Calculated properties

As measured, SrSnO3 (Pnma) has a band gap of 4.27 eV (orthorhombic perovskite, indirect).
Task: estimate the HSE06 result for orthorhombic perovskite SrSnO3 (Pnma, #62).
Answer: theoretical E_gap 3.60 eV

Q: What does HSE06 give for GeSb4Se4 (P-3m1, #164)?
A: The theoretical Eg^dir is 0.42 eV, the calculated density is 5.46 g cm⁻³ and the decomposition energy ΔEd (compound minus competing phases) is 57 meV per atom.

Task: estimate the HSE06 result for MgGa2SnN4 (Pmn21, #31).
Answer: theoretical Eg^dir 2.57 eV and theoretical band-gap energy (incl. SOC) 2.57 eV

Task: estimate the Boltzmann equation in r2SCAN+rVV10 result for YCuTe2 (P2/m, #10).
Answer: ratio of coherence conductivity κc to total lattice thermal conductivity κL at 300 K (BTE with the r2SCAN functional) 7.87 %, max-to-min anisotropy ratio of the phonon thermal conductivity at 300 K from r²SCAN BTE calculations 2.03, smallest principal value of the lattice thermal conductivity tensor at 300 K from the Boltzmann transport equation with r²SCAN 1.41 W/m·K, r2SCAN Boltzmann-equation mean phonon linewidth relative to frequency at 300 K 3.12 % and Tr(κL)/3 at 300 K from DFT (r2SCAN) and the Boltzmann transport equation 2.10 W/m·K

Task: estimate the r2SCAN+rVV10 result for Y2CuGe4 (Amm2).
Answer: calculated density 6.51 g cm⁻³, decomposition energy ΔEd (compound minus competing phases) 20 meV per atom, energy of cohesion 4.80 eV per atom and density of states at the Fermi energy 0.28 per eV per atom

Task: estimate the r²SCAN result for Hf3Al3N (Fd-3m, #227).
Answer: MFP below which phonons contribute 50% of κ_lat at 300 K (r²SCAN, BTE) 59.5 nm, four-phonon scattering fraction for heat-carrying modes at 300 K from the Boltzmann transport equation with r2SCAN 2.8 % and r2SCAN gain in phonon thermal conductivity at 300 K with all elements monoisotopic 1.0 %

Q: What does anisotropic Eliashberg theory in r2SCAN give for V3TcB4 (Pmm2)?
A: The anisotropic Migdal–Eliashberg critical temperature Tc (r²SCAN, SOC-corrected where applicable) is 0.6 K.

Task: estimate the r²SCAN result for BaBS3 (P21/c, #14).
Answer: calculated density 2.98 g cm⁻³, decomposition energy ΔEd (compound minus competing phases) 36 meV per atom and energy of cohesion 4.71 eV per atom

In the lab, Bi2Ti4O11 (C2/c) shows a static permittivity of 51 (microwave dielectric ceramic).
Task: estimate the r2SCANh result for Bi2Ti4O11 (C2/c).
Answer: static relative permittivity 50.9

Task: estimate the r²SCAN result for Au2Cd3 (I4/mmm, #139).
Answer: total magnetic moment per atom 0.00 μ_B/atom

Q: What does r2SCAN+rVV10 give for the CaGa2H2(10-11) surface (P-3m1, #164)?
A: The surface energy per unit area is 0.98 J/m².

Q: What does PBEsol give for YPt4 (Imma, #74)?
A: The calculated density is 17.24 g cm⁻³, the decomposition energy ΔEd (compound minus competing phases) is 32 meV per atom and the density of states at the Fermi energy is 0.65 per eV per atom.

Task: estimate the r²SCAN result for Ba2La3Ti3NbO15 (P3c1, #158).
Answer: atomic volume 13.2 Å³/atom

Q: What does a photodiode's simulation (drift-diffusion, with HSE06's gap and AMSET on r2SCAN's bands) give for TeSO5 (P-1, #2)?
A: The photodiode cut-off frequency is 0.09 GHz, the bandwidth × quantum efficiency is 0.09 GHz, the photocurrent density at saturation is 15.8 A/cm² and the QE (λ = 248 nm) is 100 %.

Q: What does r²SCAN give for the La3Bi2Se(10-12) surface (P-3m1, #164)?
A: The surface energy per unit area is 0.50 J/m².

Task: estimate the r2SCAN+rVV10 result for the CdSe(10-13) surface (P3221, #154).
Answer: surface energy per unit area 0.55 J/m²

Task: estimate the r²SCAN result for La3Ga5SiO14 (P3, #143).
Answer: atomic volume 12.8 Å³/atom

Task: estimate the G0W0@HSE06 result for Ba2MnTiO5 (Ima2, #46) (start: HSE06).
Answer: G0W0 quasiparticle band gap with an HSE06 starting point 2.79 eV, minimum direct quasiparticle gap within a single spin channel (G_0W_0, HSE06 starting point) 3.17 eV, splitting between majority- and minority-spin conduction band edges in HSE06-based G0W0 0.00 eV and valence band edge spin splitting (HSE06+G0W0) 0.00 eV

Task: estimate the r²SCAN result for PdAuO2 (C2/m).
Answer: formation energy -0.32 eV per atom

Measurements on Nb4AlC3 (P63/mmc) find a density of 6.98 g/cm³.
Q: What does r²SCAN give for Nb4AlC3 (P63/mmc)?
A: The calculated density is 6.95 g cm⁻³, the decomposition energy ΔEd (compound minus competing phases) is 11 meV per atom, the energy of cohesion is 7.16 eV per atom and the density of states at the Fermi energy is 0.28 per eV per atom.

Task: estimate the r2SCAN+rVV10 with independent particles and G0W0's gap result for MgZn2S3 (Cmc21, #36) (gap: G0W0, wavelength: 589, thickness: 500).
Answer: polarization-dependent absorption edge shift 0.02 eV, absorption coefficient at 589 nm 0.00 per μm, maximum theoretical power conversion efficiency (PCE) of a solar absorber layer 500 nm thick 0.0 %, high-frequency dielectric constant ε∞ in the independent-particle approximation 4.51 and Abbe no. 26.8

Experiment gives YCBr (C2/m) a superconducting temperature of 5.04 K.
Q: What does isotropic Eliashberg theory in r2SCAN give for YCBr (C2/m)?
A: The superconducting Tc within the isotropic approximation to Eliashberg theory is 6.1 K.

Q: What does PBE0 give for Li2PbF6 (P-31m, #162)?
A: The atomic volume is 11.5 Å³/atom.

Q: What does r²SCAN give for LiCu2Ga4 (P4/mmm, #123)?
A: The K0 is 83 GPa.